| compound | symmetry | case | functional | remark | result | expt. |
|---|---|---|---|---|---|---|
| monoclinic Si$_{6}$Ge$_{5}$Sn | #8 | applied [010]–[100] shear of +3% | PET-OMAD-S (machine-learned potential) | - | elastic strain energy 1.976 meV atom⁻¹; shearing stress (τ) 0.926 GPa | - |
| tetragonal Sr$_{2}$AlTaO$_{6}$ (strontium aluminum tantalate) | #123 | - | revPBE | - | computed bandgap 1.1 eV | - |
| NbWS$_{4}$ | - | two-dimensional crystal | r2SCAN | - | density of states within about 0.2 eV of the Fermi energy 0.410 states/eV per atom | - |
| tetragonal BaPbZr$_{2}$O$_{6}$ | #123 | - | LDA | - | density ρ 7.301 g/cm³; average nearest-neighbor distance ⟨d$_{NN}$⟩ 2.235 Å; cell length a 4.139 Å; c-axis lattice parameter 8.271 Å; mean distance between the zirconium site and the 6 closest atoms 2.069 Å | - |
| rhombohedral PbTiN$_{2}$ | #166 | at 6 gigapascals | PBE | - | density of states within about 0.2 eV of the Fermi energy 0.147 states/eV per atom | - |
| rhombohedral Ga$_{2}$Al$_{3}$As$_{5}$ | #160 | - | PBEsol | - | bulk modulus B 71 GPa | - |
| hexagonal La$_{2}$Sc$_{2}$Si$_{3}$ | #187 | - | LDA | - | formation enthalpy -0.3 eV atom⁻¹ | - |
| orthorhombic PtRuGeSi | #31 | - | PBEsol | doubtful: it includes the strain energy of another functional's geometry | formation enthalpy -0.6 eV atom⁻¹ | - |
| Mg2Cd3Co3O8 | Pm | - | PBEsol | not the ground state | mean distance between the cobalt site and the 4 closest atoms 1.956 Å | - |
| monoclinic SnGe$_{2}$O$_{6}$ | #5 | (001) in-plane biaxial strain of +1.2% | TPSS | - | elastic strain energy 0.353 meV atom⁻¹; mean in-plane stress σ$_{∥}$ (positive = tensile) 0.495 GPa | - |
| Si2GeSn | R3m | - | PBEsol | - | formation enthalpy 0.1 eV atom⁻¹ | - |
| orthorhombic GeHfO$_{4}$ | #65 | ε_[001] = -0.8%, uniaxial | SevenNet-l3i5 (machine-learned potential) | - | elastic strain energy 0.720 meV atom⁻¹; uniaxial stress σ (positive in tension) -2.577 GPa | - |
| monoclinic Si$_{2}$GeC | #8 | - | PET-OMat-S (machine-learned potential) | - | V/N 15 Å3/atom | - |
| orthorhombic Ba$_{2}$SrTi$_{2}$SnO$_{9}$ | #65 | - | PBE | doubtful | unit-cell parameter b 17.15 Å; mean distance between the tin site and the 6 closest atoms 2.062 Å | - |
| anatase-type tin(IV) oxide | - | - | PET-OMAD-S (machine-learned potential) | - | elastic constant C$_{44}$ 28.95 GPa; polycrystalline Poisson's ratio ν (Hill average) 0.365; longitudinal sound speed in the polycrystalline material 5.887 km/s; transverse sound velocity v$_{t}$ of the polycrystalline aggregate 2.710 km/s; Θ$_{D}$ (elastic) 379.7 K | SnO2 (P42/mnm): Poisson's ratio 0.29 (single crystal, Voigt-Reuss-Hill average of ultrasonic elastic constants), transverse speed of sound 3.809 km/s (single crystal, Voigt-Reuss-Hill average of ultrasonic elastic constants), Debye temperature 570 K; SnO2 (cassiterite, P42/mnm): longitudinal speed of sound 6.95 km/s (mean value for mineral) |
| NaCl-type calcium monoselenide | - | - | r2SCAN | - | electron effective mass 0.40 m_e | - |
| trigonal ReSSe | #164 | - | vdW-DF-cx | - | formation enthalpy -0.3 eV atom⁻¹ | - |
| tetragonal CoCu$_{2}$In | #99 | - | PET-OMat-S (machine-learned potential) | - | bulk modulus B 121 GPa | - |
| monoclinic Ga$_{5}$P$_{2}$As$_{2}$Sb | #8 | (001) in-plane biaxial strain of -1% | PBEsol | doubtful | hole effective mass (harmonic mean over directions) 0.112 m_e | - |
| hexagonal HfCo$_{3}$P$_{2}$ | #191 | - | PBE | - | V/N 12 Å3/atom | - |
| monoclinic Rb$_{2}$K$_{2}$Ni$_{3}$O$_{6}$ | #12 | - | PBE+U | - | formation enthalpy -1.3 eV atom⁻¹ | - |
| trigonal Cd$_{5}$ZnO$_{6}$ | #164 | at 20 gigapascals | r2SCAN | - | relative change in volume ΔV/V$_{0}$ -9.677 % | - |
| MoS2 | - | sheet, on the lattice of MoSe2 | PBEsol | - | IP 5.8 eV | - |
| hexagonal Na$_{3}$Gd$_{3}$IrAs$_{4}$ | #186 | - | PBE+U | - | V/N 24 Å3/atom | - |